C1 Ge2 Sc4 (space group #139)
functional: DFT (r2SCAN)
cell volume per atom: 19.0 Å^3/atom

Fe3 Ga1 Ge2(20-21) slab (space group #191), slab: large
functional: RPBE
DFT (RPBE) adsorption energy for O*: -0.093 eV

wurtz-stannite Cu2ZnSiS4
functional: hybrid DFT (HSE06)
magnetic moment: 0.00 μB per atom

Cr1 Nb1 O6 Sr2 (space group #225)
functional: DFT (r2SCAN)
cell volume per atom: 12.2 Å^3/atom

Ni3 Pt7 (space group #12)
functional: DFT (r2SCAN)
E_form: -0.09 eV atom⁻¹
experiment: Pt0.7Ni0.3 (alloy, Fm-3m): formation enthalpy -7.238 kJ/mol (298 K, solid solution, from solid Pt and Ni)

V2MoRu (space group Fm-3m)
functional: DFT (PBEsol)
magnetic moment: 0.00 μB per atom

zircon-type ThGeO4(100) slab
functional: DFT (r2SCAN)
electron affinity χ from a semilocal functional: 2.85 eV
ionization energy (IE) calculated with a semilocal XC functional: 7.57 eV

Bi2 O6 Pb1(110) slab (space group #136)
functional: DFT (r2SCAN)
electron work function: 5.94 eV

Cu6 In6 Y1 (space group #71)
functional: DFT (r2SCAN)
calculated density: 8.50 g/cm^3
decomposition energy ΔEd (compound minus competing phases): -3 meV per atom
cohesive energy of the solid: 3.42 eV atom⁻¹
density of states at the Fermi level: 0.22 per eV per atom

Co1 N36 W18 Zn17 (space group #164)
functional: DFT (r2SCAN)
bulk modulus B0: 289 GPa

YAg2In (space group Fm-3m), (100) surface
functional: DFT (r2SCAN)
specific surface energy: 1.21 J m-2

Cu1 Hf1 S3 Tl1 (space group #63)
functional: r²SCAN+rVV10
E_form: -1.17 eV atom⁻¹

Al1 B2 Ir5 Sc2(210) slab (space group #127)
functional: DFT (r2SCAN)
specific surface energy: 2.71 J m-2

Hg2Cd2ZnTe5 (space group I-4m2)
functional: r²SCAN+rVV10
calculated density: 6.61 g/cm^3
decomposition energy ΔEd (compound minus competing phases): 11 meV per atom
cohesive energy of the solid: 2.18 eV atom⁻¹

In1 La1 Ni2(001) slab (space group #51)
functional: RPA, on RPBE's structures
CO adsorption energy E_ads calculated within the random-phase approximation (RPA): -0.28 eV

Hf12TiN7 (space group R-3), interstitial He
functional: DFT (r2SCAN)
He–host binding energy for a single guest atom: -2.92 eV
change in cell volume induced by one extra helium atom: 5.0 Å³
difference in total cell magnetic moment (with minus without one interstitial He atom): 0.00 μ_B

N4 Ta1 Ti4 (space group #87)
functional: DFT (r2SCAN)
bulk modulus B0: 270 GPa

Al2 Co1 (space group #227), point defect N_i
functional: DFT (r2SCAN)
N–host binding energy for a single guest atom: 0.46 eV
change in cell volume induced by one extra nitrogen atom: 10.0 Å³
difference in total cell magnetic moment (with minus without one interstitial N atom): 0.60 μ_B

stannite Cu2CdSnSe4 (space group I-42m)
functional: DFT (r2SCAN)
cell volume per atom: 24.6 Å^3/atom
experiment: volume 24.26 Å³/atom (diffraction)

Nb2 Si6 Ti1 (space group #21)
functional: DFT (r2SCAN)
modulus of elasticity in shear: 145 GPa
Young's modulus: 340 GPa

O7 Se1 Te2 (space group #31), scheme: MBD, parts: layers
functional: HSE06+TS (on r²SCAN+D4's structures)
exfoliation energy from HSE06 with the Tkatchenko–Scheffler correction: 35.4 meV/Å²

Mg2TiIr3 (space group Cmmm), (132) surface
functional: DFT (r2SCAN)
specific surface energy: 2.28 J m-2

ordered Mg0.5Cd0.5SnAs2(110) slab (space group #82)
functional: DFT (r2SCAN)
specific surface energy: 0.62 J m-2

cubic BaSnO3 (space group #221)
functional: hybrid DFT (HSE06)
HSE06 conduction-band complexity factor: 1
minimum eigenvalue of the electron effective mass tensor at the HSE06 level: 0.21 m₀
HSE06 electron effective mass along the heaviest direction: 0.21 m₀
assured electron Fermi-surface complexity factor Nv*K* at the HSE06 level: 1
assured HSE06 electron DOS effective mass: 0.21 m₀
minimum direct CB1–CB2 splitting near the CBM (HSE06, up to 5 eV): 3.92 eV